Computed values

Within PBEsol+D3(BJ)+U, Zn2Cd2SSeTe2 (Fmm2) is found to have an electron effective mass m* of 0.10 m₀. Within r2SCAN+SOC, ZnGeP2 (C222) is found to have a volume per atom of 20 Å3/atom. Experimentally, ZnGeP2 (I-42d) has a volume of 20.05 Å³/atom (diffraction). Cd2AgZn (P4mm) (on the lattice of Au2AgZn) was studied in HSE06, where its near-Fermi-level density of states (DOS, window half-width ≈ 0.2 eV) equals 0.170 states/eV per atom. Zr2Cd3 (P4/nmm) was studied in MACE-MPA-0 (machine-learned potential) (remark: without LO-TO splitting), where its highest optical phonon frequency at Γ equals 174 cm⁻¹. germanium(IV) selenide (P6$_3$mc) (biaxial ε$_∥$ = -3%, (0001) plane) was studied in rVV10, where its near-Fermi-level density of states (DOS, window half-width ≈ 0.2 eV) equals 0.379 states/eV per atom, its energy relative to the unstrained structure equals 11.14 meV atom⁻¹ and its average in-plane stress (σ$_{xx}$ + σ$_{yy}$)/2 (tensile > 0) equals -2.804 GPa. TaW$_3$ (P4/nmm) was studied in HSE06, where its volume per atom equals 16 Å3/atom. Zn6ZrO8 (Fm-3m) was studied in r2SCAN, where its volume per atom equals 11 Å3/atom. Within TASK, In$_4$GaP$_3$Sb$_2$ (Imm2) is found to have a calculated minimum direct band gap of 0.596 eV. Within HSE06, TiPtCu (P4/nmm) is found to have a ΔE$_f$ of -0.7 eV per atom. Within LDA, Zn5GaSn (P4/mmm) is found to have a ΔE$_f$ of 0.2 eV per atom. Within PBEsol, Ca$_2$N$_2$S (C2/c) is found to have a lowest zone-center optical phonon frequency (negative if imaginary) of 92.83 cm⁻¹. LaScPt2Ga2 (P-3m1) was studied in PBEsol, where its lowest zone-center optical phonon frequency (negative if imaginary) equals 70.84 cm⁻¹, its phonon-limited in-plane resistivity ρ$_{ab}$ at room temperature equals 36.66 μΩ cm, its c-axis electron-phonon resistivity at room temperature equals 35.37 μΩ cm, its λ$_e$-ph equals 0.496 and its electron mean free path at room temperature equals 4.763 nm.